At the r2SCAN level, Na2ThP2 (P6_3/mmc) shows a calculated band gap of 0.9 eV.

According to DD-r2SCANH with spin-orbit coupling, TlCl3 (R-3c) has a calculated band gap of 2.5 eV.

At the HSE06 level, Tl2Zn3Te4 (C222) shows a calculated band gap of 0.9 eV.

According to HSE06, Pb2IBr5 (Pc) has a calculated band gap of 2.8 eV.

At the HSE06 level, K3ZnF5 (P4/mmm) shows a calculated band gap of 6.7 eV.

At the HSE06 level, Li4Re4O8BrF15 (Pm) shows a calculated band gap of 3.4 eV.

According to r2SCAN, La3Ni4Si4 (I4mm) has a calculated band gap of 0.0 eV. Experimentally, La3Ni4Si4 (Immm) has a band gap of 0 eV (a metal, no gap).

At the r2SCAN level, hexagonal ZrRuP shows a calculated band gap of 0.0 eV. When it is measured, the band gap is 0 eV (a metal, no gap).

At the r2SCAN+rVV10 level, SrCl2 (P-42_1m) shows a calculated band gap of 5.8 eV. In the lab, SrCl2 (Fm-3m) shows a band gap of 7.5 eV (Cl K and L2).

At the HSE06 level, KSmSe2 (R-3m) (remark: 4f levels left out) shows a calculated band gap of 2.6 eV.

At the PBE level, CsNi2Cu2Se2 (Cmmm) shows a calculated band gap of 0.0 eV.

According to r2SCAN, Y2Ru2Al (Immm) has a calculated band gap of 0.0 eV.

At the HSE06 level, KSbO3 (R-3) shows a calculated band gap of 4.4 eV.

At the GW (G0W0 from r2SCAN) level, K3BP2 (Immm) shows a calculated band gap of 3.0 eV.

According to r2SCAN+rVV10, NaYMgCl6 (R3) has a calculated band gap of 5.7 eV.

At the vdW-DF3-opt2 level, Pb2Zn(BO3)2 (R-3) shows a calculated band gap of 2.8 eV.

According to HSE06, BaLuInO4 (Pnma) has a calculated band gap of 4.5 eV.

At the r2SCAN level, HfCdB (P-3m1) shows a calculated band gap of 0.0 eV.

According to DD-RSH-CAM with spin-orbit coupling, KLaGeSe4 (P2_1) has a calculated band gap of 3.0 eV.

According to r2SCAN+rVV10, Eu2NiRhI (P-6m2) has a calculated band gap of 0.0 eV.

According to r2SCAN, DyCoSi3 (I4mm) (remark: 4f levels left out) has a calculated band gap of 0.0 eV.

According to HSE06, Rb2PdAs2 (Cmcm) has a calculated band gap of 1.6 eV.

According to HSE06, Ba2AlSbO6 (Fm-3m) has a calculated band gap of 3.3 eV.

At the r2SCAN level, CaLa3H11 (Pm-3m) shows a calculated band gap of 2.0 eV.